Simulation summary

We ran rVV10 on triclinic C28H24N2O4S4 (P-1) (remark: doubtful: the cell isn't fully relaxed) and found that its electron effective mass is 2.16 m0. We ran HSE06 on monoclinic RhCu4Al5 (C2/m) ((010)-plane biaxial strain: +1.5%) and found that its cell volume per atom is 14 Å³/atom. We ran r2SCAN on Heusler MnCo2Ge (ε_biax = +2% in the (111) plane, all other strains zero) and found that its net spin moment is 1.3 μ_B/atom. Measurements on unstrained MnCo2Ge (L2_1, Fm-3m) find a saturation moment per atom of 1.21 μB. When tetragonal Fe2PtNi9 (P4/mmm) is calculated with PBEsol+DMFT, the largest persistent d-electron local moment in the paramagnet is 2.518 μB and the largest instantaneous d-shell magnetic moment is 2.743 μB. When trigonal ZrO2 (P3_121) is calculated with TPSS, the computed band gap Eg is 5.0 eV. In the lab, ZrO2 (phase not stated) shows a band gap of 5.83 eV. We ran DD-r²SCANH on orthorhombic MgTeMoO6 (P2_12_12) ((001)-plane biaxial strain: +3%) and found that its computed minimum direct band gap is 5.034 eV. We ran PBEsol on cubic CaZn (Pm-3m) and found that its c44 is 32.77 GPa, its ν_VRH is 0.235, its polycrystalline longitudinal sound velocity is 4.347 km/s, its polycrystalline shear wave velocity is 2.558 km/s and its ΘD (elastic) is 294.4 K. When cubic Hf3Pd (Pm-3n) is calculated with LDA, the near-Fermi-level density of states (DOS, window half-width ≈ 0.2 eV) is 1.138 states/eV per atom. We ran PBEsol+DMFT on hexagonal Ti6CoS2 (P-62m) and found that its computed band gap Eg is 0.0 eV. When VSi2 (Fm-3m) is calculated with MACE-MPA-0 (machine-learned potential), the cell volume per atom is 15 Å³/atom. Experiment gives VSi2 (P6422) a volume of 12.82 Å³/atom (diffraction). When rutile NbO2 is calculated with LAK, the near-Fermi-level density of states (DOS, window half-width ≈ 0.2 eV) is 0.441 states/eV per atom. We ran vdW-DF2 on trigonal SnGe4Si7 (P3m1) ((0001)-plane biaxial strain: +1.5%) and found that its elastic strain energy is 4.221 meV/atom and its average in-plane stress (σxx + σyy)/2 (tensile > 0) is 1.941 GPa.